{"compound": "3R-calcium disilicide", "space_group": "R3̄m", "system": "+1.2% [112̄0] uniaxial strain", "method": "PET-OMat-S (machine-learned potential)", "average volume per atom [A^3/atom]": 22.8, "lab value": "unstrained CaSi2 (P-3m1): volume 22.25 Å³/atom (diffraction)"}
{"compound": "HfSiO₄ (hafnium orthosilicate)", "space_group": "I4₁/amd", "method": "HSE06@PBE", "calculated Eg [eV]": 7.48, "lab value": "HfSiO4 (amorphous): band gap 6.0 eV"}